DFT results

When Bi2Te2Se (R-3m, rhombohedral) (-1.5% equibiaxial strain in (0001)) is calculated with PBE+D3(BJ), the volume is 31.3 A^3/atom.
We ran rev-vdW-DF2 on GeSe (P6_3/mmc, hexagonal) and found that its mass density is 5.485 g/cm^3, its mean NN distance is 2.847 angstrom, its cell parameter a is 3.904 angstrom, its c-axis length is 6.953 angstrom and its shortest Ge–X distance (X any atom) is 2.847 angstrom. In experiments on GeSe (orthorhombic, Pnma), the density is 5.6 g/cm³ (298 K).
When In2GaSb3 (Imm2, orthorhombic) is calculated with PBE, the cell parameter a is 4.592 angstrom, the unit-cell parameter b is 13.77 angstrom, the c-axis length is 6.497 angstrom, the mass density is 5.371 g/cm^3 and the mean NN distance is 2.755 angstrom.
When SnSi5C6 (P3m1, trigonal) (under uniaxial strain of -2% in the [0001] direction) is calculated with PET-OMat-S (machine-learned potential), the energy relative to the unstrained structure is 6.904 meV atom⁻¹ and the uniaxial tensile stress (negative in compression) is -9.757 GPa.
When GaAl2N3 (P3m1) is calculated with GW (G₀W₀@PBE), the calculated bandgap energy is 4.16 eV. In the lab, GaAl2N3 (alloy, P63mc) shows a band gap of 4.87 eV (film, optical transmittance and reflectance).
When CoAl (P2_13, cubic) is calculated with r2SCAN (remark: doubtful: so small a gap may close between the k-points), the calculated bandgap energy is 0.05 eV. As measured, CoAl (Pm-3m) has a band gap of 0 eV (metallic, no gap).
When LuS (F-43m, cubic) is calculated with PBEsol, the mass density is 6.730 g/cm^3, the mean NN distance is 2.550 angstrom, the cell parameter a is 5.890 angstrom and the shortest Lu–X distance (X any atom) is 2.550 angstrom.
When MnCoNi6 (R-3m) (at 4 GPa) is calculated with PBEsol, the net magnetic moment μ is 0.98 Bohr magnetons per atom.
When KLaSn2O6 (I-42m, tetragonal) is calculated with vdW-DF-cx, the calculated bandgap energy is 1.50 eV.
We ran PBE+U on Ca3ScMnO6 (C2/c) and found that its volume is 12.5 A^3/atom.
When TaSSe (P6_3mc, hexagonal) (lattice parameters set to ReSSe values) is calculated with PBE+D3(BJ), the density of states N(E) averaged over approximately EF ± 0.2 eV is 1.065 states/eV per atom.
We ran rev-vdW-DF2 on MnSnN2 (P3m1, trigonal) (+1.5% equibiaxial strain in (0001)) and found that its εzz (z normal to the (0001) plane) is -0.483 %.
When Hf3PtS8 (R-3m, rhombohedral) is calculated with PET-MAD-S 1.6 (machine-learned potential), the volume is 22.3 A^3/atom.
We ran LDA on TiW3 (P2/m, monoclinic) (under uniaxial strain of +1.5% in the [001] direction) and found that its density of states N(E) averaged over approximately EF ± 0.2 eV is 0.863 states/eV per atom, its energy relative to the unstrained structure is 2.595 meV atom⁻¹ and its uniaxial tensile stress (negative in compression) is 3.721 GPa.
When Mg2SnGeO6 (R3) is calculated with rigid-ion Morse (force field), the elastic constant C44 is 57.79 GPa, the ν (Hill average) is 0.294, the speed of sound (longitudinal, polycrystalline) is 7.188 km s⁻¹, the transverse sound velocity vt of the polycrystalline aggregate is 3.885 km s⁻¹ and the θD from elastic constants is 586.5 K.
We ran PBEsol on AgNiAsCl (R3m, rhombohedral) (-0.8% equibiaxial strain in (0001)) and found that its density of states N(E) averaged over approximately EF ± 0.2 eV is 0.565 states/eV per atom, its ⟨vF⟩ is 3.490 10⁵ m/s, its energy relative to the unstrained structure is 0.422 meV atom⁻¹ and its avg. in-plane stress (+ = tension) is -0.564 GPa.